## N3 W1 Zr2 (Immm)
hybrid DFT (HSE06) results
volume: 11 Å3/atom

## A15 W3Si
MACE-MPA-0 (machine-learned potential) results
volume: 15 Å3/atom

## Au1 Sn1 Sr1 (P6_3/mmc)
MACE-MPA-0 (machine-learned potential) results
volume: 28 Å3/atom
measured: Au1 Sn1 Sr1 (Pnma): volume 25.91 Å³/atom (diffraction)

## S1 Sn1 Te1 (P6_3mc)
r2SCAN+rVV10 results
volume: 27 Å3/atom

## S1 Se3 Zn4 (I-42m), +1% uniaxial strain along [001]
DFT-PBEsol results
volume: 22 Å3/atom

## AlB2-type calcium disilicide
DFT (r2SCAN) results
volume: 20 Å3/atom
measured: CaSi2 (P-3m1): volume 22.25 Å³/atom (diffraction)

## C1 Ga2 S1 (I-42d), -1.2% biaxial strain in the (100) plane
DFT-PBEsol results
remark: doubtful: two programs disagree under PBEsol
volume: 15 Å3/atom

## Sr2RuInO6 (Fm-3m)
DFT (r2SCAN) results
remark: not the ground state
volume: 13 Å3/atom

## CrB-type ScGa
hybrid DFT (HSE06) results
volume: 20 Å3/atom
measured: volume 19.98 Å³/atom (diffraction)

## In2GaAsP2 (I-4m2)
DFT (r2SCAN) results
volume: 25 Å3/atom

## Cs3 Na1 S1 (Pm-3m)
SOGGA results
volume: 61 Å3/atom

## B2 ruthenium aluminide
PET-MAD-S 1.6 (machine-learned potential) results
volume: 13 Å3/atom
measured: volume 13.39 Å³/atom (diffraction)

## CaPd3B (P4mm)
DFT-PBEsol results
volume: 15 Å3/atom

## N2 Ta1 Ti1 (P31m)
vdW-DF-cx results
volume: 11 Å3/atom

## Cu1 Pt1 Sr1 Zn1 (R3m)
HSEsol results
volume: 21 Å3/atom

## Cu1 Si1 (Immm), at 5 GPa
DFT (r2SCAN) results
volume: 13 Å3/atom

## Au2 Ga1 Y3 (P4/mmm), -0.75% uniaxial strain along [100]
rMS-RPBEl results
volume: 23 Å3/atom

## MgFeO2 (I41/amd)
DFT-PBEsol results
volume: 9 Å3/atom

## akimotoite (magnesium metasilicate), +3% uniaxial strain along [0001]
PET-OMAD-S (machine-learned potential) results
volume: 9 Å3/atom
measured: unstrained MgSiO3 (R-3): volume 8.75 Å³/atom (diffraction)

## AlTe (R3m), at 1.5 GPa
MACE-MPA-0+D3(BJ) (machine-learned potential) results
volume: 29 Å3/atom

## Al1 Mo1 (Fd-3m)
SevenNet-0 (machine-learned potential) results
volume: 16 Å3/atom

## Au1 Ca1 Si1 (P4/nmm)
vdW-DF-cx results
volume: 21 Å3/atom

## nickel germanide (P6_3/mmc)
BEEF-vdW results
volume: 14 Å3/atom
measured: NiGe (Pnma): volume 13.40 Å³/atom (diffraction)

## La1 Pt1 Si1 (I4_1md), -1.5% biaxial strain in the (001) plane
vdW-DF-cx results
volume: 22 Å3/atom